Computed values

MgNi2Al (P4/mmm) by HSE12s -> calculated electronic band gap 0.00 eV
CsHO (Cmc2_1, no. 36), (001) biaxial strain, ε = -3% by PBEsol -> mean atomic volume 17.0 Å³/atom
ScGa4AlN6 (P3m1, no. 156) by r2SCAN -> calculated electronic band gap 2.49 eV
Ti3Co2Ga3 (P-62m, no. 189) by r2SCAN+rVV10 -> density of electronic states g(E) within roughly 0.2 eV on either side of the Fermi level 0.446 states/eV per atom
rhombohedral Sb, (11-20) biaxial strain, ε = +0.5% by HSE12 (remark: without LO-TO splitting) -> top zone-centre optical mode 174 cm-1; vs expt.: Sb (R-3m): highest zone-centre phonon = 150 cm⁻¹ (at room temperature, by Raman spectroscopy, on crystalline antimony of 99.999% purity)
Ga9NAs8 (P31m, no. 157), (10-10) biaxial strain, ε = +2.4% by r2SCAN (remark: doubtful: differences from other cells or methods may come from unequal k-meshes, smearings or other settings) -> lowest zone-center optical phonon frequency (negative if imaginary) 60.26 cm-1
SrMg2Bi2 (I4/mmm, no. 139), (001) biaxial strain, ε = +2% by PBEsol -> E(ε) − E(0) 5.344 meV atom⁻¹, mean in-plane stress (negative in compression) 1.360 GPa
ZrFe4Au (F-43m, no. 216), (001) biaxial strain, ε = -0.5% by HSE06 -> calculated electronic band gap 0.00 eV
Pd2AuGaSn (P3m1, no. 156) by SCAN (remark: doubtful: it includes the strain energy of another functional's geometry) -> formation energy per atom -0.33 eV/atom
AgCu (Pmma, no. 51) by vdW-DF3-opt1 -> density of electronic states g(E) within roughly 0.2 eV on either side of the Fermi level 0.317 states/eV per atom, avg. Fermi velocity vF 10.15 10⁵ m/s
MgCu2SnTe4 (P-42m, no. 111) by PET-OMat-S (machine-learned potential) -> bulk elastic modulus 42 GPa
Zn6SnO8 (Fm-3m) by MS1 -> mean atomic volume 10.9 Å³/atom
GdAgGa2Al (I-4m2, no. 119) by PBEsol (remark: without LO-TO splitting) -> top zone-centre optical mode 270 cm-1
ordered BePbP0.5As1.5 (C2, no. 5) by MACE-MPA-0 (machine-learned potential) -> mean atomic volume 22.9 Å³/atom
PtCu (P4/nmm) by optB88-vdW -> mean atomic volume 13.9 Å³/atom
δ-NbNi3, uniaxial [010] strain of -2% by r2SCAN+rVV10 -> density of electronic states g(E) within roughly 0.2 eV on either side of the Fermi level 0.602 states/eV per atom, E(ε) − E(0) 4.935 meV atom⁻¹, uniaxial stress (+ tensile, − compressive) -6.847 GPa
LaZnAsN (R3m, no. 160) by r2SCAN -> basal-plane resistivity due to electron-phonon scattering at room temperature 63.62 uOhm cm, ρph(300 K) along c 105.1 uOhm cm, e-ph coupling constant 0.600, electronic mean free path at room temperature 2.777 nm
GaBP2 (P3m1, no. 156), (0001) biaxial strain, ε = +1.5% by r2SCAN -> calculated smallest valence-to-conduction band gap at the same k-point 0.652 eV
Ga2Al2P3Bi (P3m1, no. 156) by PET-OMAD-S (machine-learned potential) -> bulk elastic modulus 68 GPa
Rb2CdF2Cl2 (I4/mmm), at 6 GPa by r2SCAN -> calculated smallest valence-to-conduction band gap at the same k-point 5.042 eV
InTi5 (P-6m2, no. 187), pressurized to 10 GPa by PBEsol -> density of electronic states g(E) within roughly 0.2 eV on either side of the Fermi level 0.956 states/eV per atom
ScHfAl (P4/nmm, no. 129) by PBEsol -> mean atomic volume 21.4 Å³/atom
SrCdO2 (P4/mmm, no. 123) by r2SCAN -> density of electronic states g(E) within roughly 0.2 eV on either side of the Fermi level 0.076 states/eV per atom
Hf2RhAl3 (R-3m, no. 166) by OFR2 -> mean atomic volume 16.4 Å³/atom